Simulation summary

crystal	symmetry	system	functional	volume [Å³ per atom]	observed
Hf3VCo4	P4/mmm	+1% biaxial strain in the (001) plane	GGA-PBEsol	14.4	-
AgHfSi₂	P4/nmm	-	GGA-PBEsol	16.2	-
InSe	C2/m	-1% biaxial strain parallel to (100)	HSE06+D3	27.7	-
AgInPb₅	P4/mmm	-	GGA-PBEsol	29.0	-
C₃HfNbW	P3m1	-	mBEEF	11.1	-
C₃H₅N₉	P1̄	at 1.5 gigapascals	r²SCAN+D3(BJ)-ATM	8.9	C3H5N9 (P-1) at ambient pressure: volume = 9.92 Å³/atom (150 K, diffraction)
SSeW	C2/m	-	PET-OMAD-S+D3(BJ) (machine-learned potential)	17.7	-
YAgAl	C2/m	-	r²SCAN	21.5	-
Nb7Si	I4/mmm	-	LAK	18.2	-
Se₄Ti₃	C2/m	at 6 gigapascals	MACE-MPA-0 (machine-learned potential)	18.5	-
Sc5YN6	P4/mmm	-	r²SCAN	12.1	-
AgInTe2	I-42d	-	r²SCAN	34.1	volume = 33.02 Å³/atom (diffraction)